{"formula": "tetragonal ZrGeO4", "sg": "I-4m2", "observed": "ZrGeO4 (I41/a): volume = 10.41 Å³/atom (diffraction)", "xc": "rigid-ion Morse (force field)", "remark": "doubtful: it relaxed to a cell whose proportions differ from the given one's by over 8%", "V/N [Å³ per atom]": 12.3}
{"formula": "tetragonal MgSnZn2O4", "sg": "P-42m", "case": "uniaxial [001] strain of +1.6%, laterally clamped", "xc": "PBE+D3", "remark": "doubtful", "average electron effective mass [m_0]": 0.51}
{"formula": "HfZrS3Se", "sg": "P3m1", "case": "+1% uniaxial strain along [0001]", "xc": "PBE+D3(BJ)", "V/N [Å³ per atom]": 22.5}
{"formula": "tetragonal Mn4Ta4Si7", "sg": "I4/mmm", "xc": "DFT-PBE", "V/N [Å³ per atom]": 13.5}
{"formula": "tetragonal ScGaP2O8", "sg": "P-4", "xc": "HSEsol", "calculated direct gap E_g,dir [eV]": 6.820}
{"formula": "Ta2Nb3C5", "sg": "Amm2", "case": "on the lattice of Ta2Nb3N5", "xc": "DFT-PBE", "density of states within about 0.2 eV of the Fermi energy [states/eV per atom]": 0.754}
{"formula": "orthorhombic TaRuAlCo", "sg": "Pmmm", "xc": "DFT-PBEsol", "V/N [Å³ per atom]": 13.6}
{"formula": "tetragonal Hf5Mn2Bi", "sg": "I4/mcm", "xc": "DFT-PBE", "net magnetization [μB/atom]": 0.14}
{"formula": "stishovite (SiO2)", "xc": "BKS (force field)", "energy per atom referenced to the P6322 structure [meV atom⁻¹]": -133.9}
{"formula": "ScAlN2", "sg": "P-6m2", "case": "+1.5% shear strain between [1-100] and [0001]", "xc": "WC", "calculated electronic band gap [eV]": 1.66}
{"formula": "pyrochlore Cd2Sb2O7", "case": "-1% (001) biaxial strain", "xc": "DFT-PBE", "mass per unit volume [g/cc]": 6.847, "mean nearest-neighbor separation [angstrom]": 2.064, "minimum distance from O to its nearest neighbors [angstrom]": 1.987, "longest O–X distance (X = first-shell neighbor) [angstrom]": 2.253, "out-of-plane strain normal to (001) [%]": 0.791}
{"formula": "Hf2TiS6", "case": "2D form", "xc": "HSEsol", "calculated electronic band gap [eV]": 1.29}
{"formula": "orthorhombic FeCoPtNi", "sg": "Pmmm", "case": "[010] axis strained uniaxially by -2%", "xc": "PET-OMat-S (machine-learned potential)", "E_strain [meV atom⁻¹]": 2.077, "uniaxial stress (tension positive) [GPa]": -2.622}
{"formula": "trigonal ZrSn3S3Se5", "sg": "P3m1", "xc": "rev-vdW-DF2", "V/N [Å³ per atom]": 24.8}
{"formula": "tetragonal Sn2ZrTiO6", "sg": "P4mm", "xc": "DFT-PBEsol", "remark": "doubtful: it includes the strain energy of another functional's geometry", "E_f [eV per atom]": -2.41}
{"formula": "Ti3Se2Te4", "sg": "P3m1", "case": "+4.5% uniaxial strain along [11-20]", "xc": "DFT (LDA)", "calculated electronic band gap [eV]": 0.00}
{"formula": "ilmenite-type TiMnO3", "xc": "DFT (LDA)", "remark": "not the ground state", "net magnetization [μB/atom]": 1.00}
{"formula": "LuAuSn", "sg": "F-43m", "observed": "volume = 23.58 Å³/atom (diffraction)", "xc": "PW91", "V/N [Å³ per atom]": 24.6}
{"formula": "monoclinic ordered Si0.5Ge0.375Sn0.125", "sg": "Pm", "case": "-2% (001) biaxial strain", "xc": "DFT-HSE06", "calculated direct gap E_g,dir [eV]": 0.451}
{"formula": "orthorhombic ordered GaP0.75As0.25", "sg": "Amm2", "case": "under 3 GPa", "xc": "DFT-r2SCAN", "static relative permittivity": 11.4}
{"formula": "orthorhombic Rh5Ga2As", "sg": "Pbam", "case": "+1.5% (100) biaxial strain", "xc": "MACE-MPA-0 (machine-learned potential)", "E_strain [meV atom⁻¹]": 4.992, "mean biaxial stress (tension positive) [GPa]": 3.643}
{"formula": "tetragonal Tl2Na2PBr", "sg": "P4mm", "xc": "DFT (LDA)", "E_f [eV per atom]": -0.53}
{"formula": "hexagonal W5Mo2N7", "sg": "P-6m2", "case": "[0001] axis strained uniaxially by +2%", "xc": "DFT-r2SCAN", "V/N [Å³ per atom]": 10.3}
{"formula": "monoclinic SiC", "sg": "Cm", "xc": "DFT-PBE", "density of states within about 0.2 eV of the Fermi energy [states/eV per atom]": 0.170}
{"formula": "tetragonal ordered Sn0.25Ge0.75", "sg": "P-4m2", "case": "[110] axis strained uniaxially by -1%", "xc": "DFT-PBEsol", "a-axis length [angstrom]": 4.148, "lattice parameter c [angstrom]": 5.932, "mass per unit volume [g/cc]": 5.476, "mean nearest-neighbor separation [angstrom]": 2.521, "minimum distance from Sn to its nearest neighbors [angstrom]": 2.612, "longest Sn–X distance (X = first-shell neighbor) [angstrom]": 2.612}
{"formula": "NiAs-type PtSn", "sg": "P63/mmc", "xc": "PBEsol+SOC", "density of states within about 0.2 eV of the Fermi energy [states/eV per atom]": 0.378, "average band velocity magnitude at E_F [10⁵ m/s]": 9.522}
{"formula": "orthorhombic ordered Si0.5Ge0.5O2", "sg": "Cmmm", "xc": "PBEsol+U", "B_0 [GPa]": 269}
{"formula": "monoclinic BiSbTe3", "sg": "P2/m", "case": "[010] axis strained uniaxially by +2%", "xc": "PBE+D3(BJ)", "uniaxial stress (tension positive) [GPa]": 1.007}
{"formula": "rhombohedral InBSb2", "sg": "R3m", "xc": "DFT (LDA)", "E_f [eV per atom]": 0.44}
{"formula": "Sc3LaN", "sg": "Pm-3m", "xc": "revTPSS", "remark": "doubtful: it includes the strain energy of another functional's geometry", "E_f [eV per atom]": -0.48}
{"formula": "trigonal Al3P2As", "sg": "P3m1", "case": "[1-100] axis strained uniaxially by -1.5%", "xc": "PBE0@PBE", "calculated electronic band gap [eV]": 2.71}
{"formula": "TaS2", "case": "2D form, strained +1.6% along both in-plane axes", "xc": "DFT-PBE", "remark": "without LO-TO splitting", "highest phonon wavenumber at q = 0 (without LO–TO splitting) [cm^-1]": 381}